First-principles data

Formula, Space group, System, Method, Remark, Result, experiment
InGaAl2Sb4 (indium gallium aluminum antimonide), P3m1, -, PBEsol, doubtful, elastic constant C44 18.17 GPa; Hill-averaged Poisson ratio 0.324; Vickers hardness (empirical model) 2.942 GPa; vL (polycrystal) 3.891 km/s; vt (polycrystal) 1.984 km/s; Debye temperature derived from elastic moduli 212.0 K, -
CsNaO8I2, R-3m, -, SevenNet-l3i5+D3(BJ) (machine-learned potential), -, elastic constant C44 3.80 GPa; Hill-averaged Poisson ratio 0.304; vL (polycrystal) 2.455 km/s; vt (polycrystal) 1.302 km/s; Debye temperature derived from elastic moduli 163.6 K, -
BaGeO3, P63mc, -, rigid-ion Morse (force field), doubtful, elastic constant C44 0.55 GPa; Hill-averaged Poisson ratio 0.373, -
Sn3SSeTe, P3m1, -, PBEsol, -, elastic constant C44 51.09 GPa; Hill-averaged Poisson ratio 0.259; vL (polycrystal) 3.968 km/s; vt (polycrystal) 2.265 km/s; Debye temperature derived from elastic moduli 250.5 K, -
ordered In0.5Ga0.5S, P-6m2, -, MACE-MPA-0+D3(BJ) (machine-learned potential), -, elastic constant C44 6.52 GPa; Hill-averaged Poisson ratio 0.230, -
MnCo4Ni3, P-4m2, -, MEAM (force field), -, elastic constant C44 94.16 GPa, -
Ag, Fm-3m, -, PBEsol, -, elastic constant C44 53.18 GPa; Hill-averaged Poisson ratio 0.367; vL (polycrystal) 3.929 km/s; vt (polycrystal) 1.801 km/s; Debye temperature derived from elastic moduli 236.5 K, "C44 46 GPa (single crystal, 300 K), Poisson's ratio 0.37 (fcc, 298 K), longitudinal speed of sound 3.65 km/s (isotropic), transverse speed of sound 1.61 km/s (isotropic), Debye temperature 210 K (calorimetric, specific heat)"
TaRuCo2 intermetallic, P4/mmm, -, PET-OMat-S (machine-learned potential), -, elastic constant C44 158.4 GPa; Hill-averaged Poisson ratio 0.285; vL (polycrystal) 5.551 km/s; vt (polycrystal) 3.045 km/s; Debye temperature derived from elastic moduli 430.0 K, -
CsNaF2, P4/mmm, -, PET-MAD-S 1.6 (machine-learned potential), -, elastic constant C44 8.49 GPa; Hill-averaged Poisson ratio 0.311; vL (polycrystal) 3.701 km/s; vt (polycrystal) 1.939 km/s; Debye temperature derived from elastic moduli 230.2 K, -
Sc2GaAlO6, R3, -, MACE-MPA-0 (machine-learned potential), -, elastic constant C44 83.16 GPa, -
MnFeCo3Pt3 intermetallic, P4mm, -, PET-OMat-S (machine-learned potential), -, elastic constant C44 111.2 GPa, -
InGa2P3 (indium gallium phosphide), P3m1, -, PET-OMat-S+D3(BJ) (machine-learned potential), -, elastic constant C44 34.60 GPa; Hill-averaged Poisson ratio 0.273; Vickers hardness (empirical model) 6.013 GPa; vL (polycrystal) 5.394 km/s; vt (polycrystal) 3.015 km/s; Debye temperature derived from elastic moduli 357.0 K, -
PbSnC2 (lead tin carbide), P3m1, -, r2SCAN, doubtful, elastic constant C44 64.27 GPa; Hill-averaged Poisson ratio 0.239; vL (polycrystal) 5.026 km/s; vt (polycrystal) 2.945 km/s; Debye temperature derived from elastic moduli 376.1 K, -
B2 AuZn, -, -, LDA, -, elastic constant C44 60.50 GPa; Hill-averaged Poisson ratio 0.429, "C44 54.52 GPa (single crystal, ultrasonic pulse echo)"
NaLaAu4O8 (sodium lanthanum gold oxide), I-4, -, MACE-MPA-0+D3(BJ) (machine-learned potential), -, elastic constant C44 39.25 GPa; Hill-averaged Poisson ratio 0.314; vL (polycrystal) 3.719 km/s; vt (polycrystal) 1.937 km/s; Debye temperature derived from elastic moduli 269.4 K, -
Ge3SSe2, P-3m1, -, PBEsol, -, elastic constant C44 72.20 GPa; Hill-averaged Poisson ratio 0.203; vL (polycrystal) 4.979 km/s; vt (polycrystal) 3.040 km/s; Debye temperature derived from elastic moduli 364.3 K, -
Cd3In intermetallic, Pm-3m, on the lattice of Ag3In, r2SCAN, -, elastic constant C44 11.91 GPa; Hill-averaged Poisson ratio 0.430; vL (polycrystal) 4.125 km/s; vt (polycrystal) 1.444 km/s; Debye temperature derived from elastic moduli 185.1 K, -
NaLaTi2O6 (sodium lanthanum titanium oxide), P4/mmm, -, MACE-MPA-0 (machine-learned potential), -, elastic constant C44 86.45 GPa, -
HfTiVN3 (hafnium titanium vanadium nitride), P3m1, -, PET-OMat-S (machine-learned potential), -, elastic constant C44 169.5 GPa; Hill-averaged Poisson ratio 0.257; vL (polycrystal) 6.949 km/s; vt (polycrystal) 3.974 km/s; Debye temperature derived from elastic moduli 607.7 K, -
Zr5Bi3P (zirconium bismuth phosphide), P63/mcm, -, MACE-MPA-0 (machine-learned potential), -, elastic constant C44 69.74 GPa; Hill-averaged Poisson ratio 0.241; vL (polycrystal) 4.537 km/s; vt (polycrystal) 2.649 km/s; Debye temperature derived from elastic moduli 311.8 K, -
ordered Cd0.5Zn0.5S, P3m1, -, PET-OMAD-S (machine-learned potential), -, elastic constant C44 20.89 GPa; Hill-averaged Poisson ratio 0.339; vL (polycrystal) 4.622 km/s; vt (polycrystal) 2.282 km/s; Debye temperature derived from elastic moduli 272.6 K, -
face-centered cubic Pm, -, -, r2SCAN, -, elastic constant C44 27.48 GPa; Hill-averaged Poisson ratio 0.278; vL (polycrystal) 2.911 km/s; vt (polycrystal) 1.614 km/s; Debye temperature derived from elastic moduli 164.4 K, -
W6RhPt intermetallic, P4/mmm, -, MACE-MPA-0 (machine-learned potential), -, elastic constant C44 92.42 GPa; Hill-averaged Poisson ratio 0.384; vL (polycrystal) 4.501 km/s; vt (polycrystal) 1.950 km/s; Debye temperature derived from elastic moduli 262.5 K, -
CdTe (cadmium telluride), -, -, LDA, -, elastic constant C44 21.56 GPa, "C44 19.94 GPa (zincblende, 298 K)"